Simulation summary

Task: estimate the PET-MAD-S 1.6 (machine-learned potential) result for Hf2GaBi3 [No. 115].
Answer: VRH shear modulus G 40.68 GPa, polycrystalline Young's modulus (Hill) 104.1 GPa, c11 112.5 GPa, c12 65.03 GPa, c13 52.35 GPa and c33 143.3 GPa

Task: estimate the MACE-MPA-0 (machine-learned potential) result for La2Zn2AsSbO2 [No. 99].
Answer: VRH shear modulus G 29.09 GPa, polycrystalline Young's modulus (Hill) 76.55 GPa, c11 130.9 GPa, c12 45.31 GPa, c13 49.77 GPa and c33 84.18 GPa

Task: estimate the SevenNet-l3i5 (machine-learned potential) result for V5Co [No. 65].
Answer: VRH shear modulus G 50.70 GPa, polycrystalline Young's modulus (Hill) 140.3 GPa, Poisson's ratio ν_H in the Hill approximation 0.384, longitudinal sound velocity v_l (polycrystalline) 6.315 km s⁻¹, polycrystalline transverse sound velocity 2.746 km s⁻¹ and Debye temperature from elastic constants 393.6 K

Q: What does PET-OMAD-S+D3(BJ) (machine-learned potential) give for magnesium metasilicate (MgSiO3) [No. 12]?
A: The VRH shear modulus G is 92.90 GPa, the polycrystalline Young's modulus (Hill) is 229.2 GPa, the Poisson's ratio ν_H in the Hill approximation is 0.234, the longitudinal sound velocity v_l (polycrystalline) is 8.873 km s⁻¹, the polycrystalline transverse sound velocity is 5.232 km s⁻¹ and the Debye temperature from elastic constants is 805.9 K.
In the lab, MgSiO3 (Pbca) shows a Debye temperature of 732 K (single crystal, from elastic constants, mean sound speed from measured single-crystal elastic constants). In the lab, MgSiO3 (orthorhombic) shows a Poisson's ratio of 0.216 (single crystal, 298 K, Hill average from single-crystal elastic constants, Brillouin scattering). In the lab, MgSiO3 (perovskite, Pnma) shows a shear modulus of 177 GPa (298 K, Brillouin scattering), a longitudinal speed of sound of 10.94 km/s (298 K) and a transverse speed of sound of 6.69 km/s (298 K, isotropic average). In the lab, MgSiO3 (phase not stated) shows a Young's modulus of 90 GPa (ceramic).

Q: What does PET-OMat-S (machine-learned potential) give for MgHg3SeTe2S [No. 6]?
A: The VRH shear modulus G is 13.14 GPa, the polycrystalline Young's modulus (Hill) is 35.24 GPa, the Poisson's ratio ν_H in the Hill approximation is 0.341, the longitudinal sound velocity v_l (polycrystalline) is 2.910 km s⁻¹, the polycrystalline transverse sound velocity is 1.429 km s⁻¹ and the Debye temperature from elastic constants is 150.4 K.

Q: What does SevenNet-l3i5 (machine-learned potential) give for Cs3Na3As2 [No. 166]?
A: The VRH shear modulus G is 5.49 GPa, the polycrystalline Young's modulus (Hill) is 14.35 GPa, the c11 is 18.00 GPa, the c12 is 7.48 GPa, the c13 is 8.70 GPa and the c33 is 29.07 GPa.

Q: What does PBEsol give for silver orthotellurate (Ag6TeO6) [No. 148]?
A: The VRH shear modulus G is 16.86 GPa, the polycrystalline Young's modulus (Hill) is 46.75 GPa, the c11 is 101.8 GPa, the c12 is 49.93 GPa, the c13 is 62.16 GPa and the c33 is 71.80 GPa.

Q: What does PET-OMat-S (machine-learned potential) give for Sc7AlN8 [No. 65]?
A: The VRH shear modulus G is 148.0 GPa, the polycrystalline Young's modulus (Hill) is 355.3 GPa, the Poisson's ratio ν_H in the Hill approximation is 0.200, the longitudinal sound velocity v_l (polycrystalline) is 9.690 km s⁻¹, the polycrystalline transverse sound velocity is 5.933 km s⁻¹ and the Debye temperature from elastic constants is 871.6 K.